Computed values

When Co3Ag3Sn2 in Pmm2, No. 25 is calculated with SCAN, the D(E) averaged from about 0.2 eV below to about 0.2 eV above EF is 0.499 states/eV per atom, the spin polarisation of the electronic states near the Fermi level is -40.41 % and the largest single-site spin moment (m_max) is 1.840 μ_B. When CuSn (P63/mmc) is measured, the volume is 19.33 Å³/atom (diffraction). When CuSn in P4/mmm is calculated with DFT (r2SCAN), the volume is 18 A^3/atom. We ran DFT-PBE on Co3NiSiGe in Pm, No. 6 and found that its net spin moment is 0.3 Bohr magnetons per atom. When AgPd in P3m1, No. 156 (+2.4% biaxial strain in the (11-20) plane) is calculated with DFT-PBE, the strain along the (11-20) plane normal is -1.921 %. We ran DFT (r2SCAN) on PbHgSSe in P4/mmm, No. 123 and found that its crystal density is 8.522 g/cm^3, its mean nearest-neighbor separation is 2.859 Å, its a-axis length is 4.204 Å, its length of lattice vector c is 5.719 Å and its avg. NN distance at the Hg site (6 neighbors) is 2.935 Å. When HfSSe in P3m1, No. 156 (-3.6% biaxial strain in the (0001) plane) is calculated with PBE+D3(BJ), the lowest q = 0 optical phonon frequency ν_opt (minus sign if imaginary) is 109.6 cm^-1. When Cu2NBr in P-4m2, No. 115 is calculated with optB88-vdW, the D(E) averaged from about 0.2 eV below to about 0.2 eV above EF is 0.584 states/eV per atom and the avg. Fermi velocity vF is 4.383 10⁵ m/s. When CuInC2O6 in R-3, No. 148 (at 4.5 GPa) is calculated with hybrid DFT (HSE06), the calculated minimum vertical band gap is 2.140 eV. When Ho3CoGa3 in Pnma, No. 62 is calculated with DFT-PBE, the volume is 21 A^3/atom. We ran PET-OMAD-S (machine-learned potential) on Li4NCl in R-3m, No. 166 and found that its volume is 12 A^3/atom. When BiNbTe4 in P-6m2, No. 187 is calculated with rev-vdW-DF2, the D(E) averaged from about 0.2 eV below to about 0.2 eV above EF is 0.939 states/eV per atom. When CsCu2Cl3 in Cmcm, No. 63 (-0.8% biaxial strain in the (001) plane) is calculated with DFT (r2SCAN) (remark: doubtful), the hole effective mass mh* harmonically averaged over directions is 4.085 mₑ.